Simulation summary

r2SCAN gives PtNi2 (P-3m1) a theoretical band gap of 0.00 eV.
AM05 predicts that tetragonal LaAgSbF (P4/nmm, #129) (uniaxially strained by -1% along [001]) has a theoretical band gap of 0.00 eV.
HSE06 gives tetragonal ZnLuAlSe4 (I-4, #82) a theoretical band gap of 3.46 eV.
SCAN+rVV10 gives trigonal Co5Ge (P-3m1, #164) a theoretical band gap of 0.00 eV.
LDA gives Zr4C2PSe (P-6m2) (on the lattice of Ti4C2PSe) a theoretical band gap of 0.00 eV.
LDA gives rhombohedral SiCl3 (R-3, #148) (shear strain of +0.75% between the [1-100] and [11-20] directions) a theoretical band gap of 4.93 eV.
PBEsol gives trigonal Pb3Ge3S2Se4 (P-3m1, #164) a theoretical band gap of 0.00 eV.
r²SCAN+SOC gives Y2TaNbSn2 (P-4m2) a theoretical band gap of 0.00 eV.
LDA (VWN) predicts that TaWSSe3 (P-3m1) (at 8 GPa) has a theoretical band gap of 0.00 eV.
PBEsol predicts that tetragonal RuFe2ZnC (P4/mmm, #123) (at 5 GPa) has a theoretical band gap of 0.00 eV.
r2SCAN predicts that orthorhombic PdCuSbSeS (Cmc21, #36) has a theoretical band gap of 0.00 eV.
HSE06 gives monoclinic K2AuLiTe2 (C2/m, #12) a theoretical band gap of 2.30 eV.
HSE12s gives tetragonal TiNi6Ga (P4/mmm, #123) a theoretical band gap of 0.00 eV.
r2SCAN gives TiTaPt2AlCu3 (Pmm2) a theoretical band gap of 0.00 eV.
HSE06 predicts that orthorhombic Pb2TaNbO7 (Amm2, #38) has a theoretical band gap of 3.30 eV.
GW (G₀W₀@HSE06) gives LiAlSiGeO6 (P2) a theoretical band gap of 7.99 eV.
HSE06@PBE gives PbZrO3 (P4mm) a theoretical band gap of 3.18 eV.
HSE06 predicts that rhombohedral TlCu2InCl6 (R-3, #148) (uniaxially strained by -0.75% along [11-20]) has a theoretical band gap of 2.90 eV.
rev-vdW-DF2 predicts that rhombohedral LuFe2O4 (R-3m, #166) has a theoretical band gap of 0.00 eV. In experiments on it, the optical gap is 0.5 eV (roughly, the onset of charge transfer from Fe²⁺ to Fe³⁺, at an unstated temperature, from optical transmittance, on a single crystal).
PBEsol gives rutile VO2 (uniaxially strained by -3% along [110]) a theoretical band gap of 0.00 eV. When unstrained VO2 (phase not stated) is measured, the band gap is 0.6 eV (approximate value).
HSE06 predicts that triclinic BeAg2SiTe3S (P1, #1) has a theoretical band gap of 2.10 eV.
r²SCAN+rVV10 predicts that Ta4Pt5Pd (P4/mmm) (+4.5% uniaxial strain along [100]) has a theoretical band gap of 0.00 eV.
HSE12s gives NbIr (P4/mmm) a theoretical band gap of 0.00 eV. Experimentally, NbIr (phase not stated) has a band gap of 0 eV (a metal, no gap).
HSE06 gives orthorhombic HfTi2Fe3Rh3Ga3 (Imm2, #44) (remark: doubtful) a theoretical band gap of 0.86 eV.
HSE12 predicts that delta-Pd2Al3 (P-3m1, #164) (shear strain of +3.38% between the [0001] and [11-20] directions) has a theoretical band gap of 0.00 eV.
PBEsol gives B2 TiRu (uniaxially strained by -0.75% along [111]) a theoretical band gap of 0.00 eV. In the lab, unstrained TiRu (B2, Pm-3m) shows a band gap of 0 eV (a metal, no gap).
optB86b-vdW predicts that cubic TiPt7 (Fm-3m, #225) has a theoretical band gap of 0.00 eV.
PBE0 gives orthorhombic Rb4K8SbAsBi2 (Imm2, #44) (at 1 GPa) a theoretical band gap of 1.11 eV.
HSE03 gives Ir2B3 (P63/mmc) a theoretical band gap of 0.00 eV.
r2SCAN gives orthorhombic MgCd3Te4 (Fmm2, #42) a theoretical band gap of 1.62 eV.
r²SCAN+D3(BJ) gives C10H5F5Fe (P21/m) (at 3 GPa) a theoretical band gap of 3.26 eV.
r2SCAN gives tetragonal Ca2LuPd7P3 (I-4m2, #119) a theoretical band gap of 0.00 eV.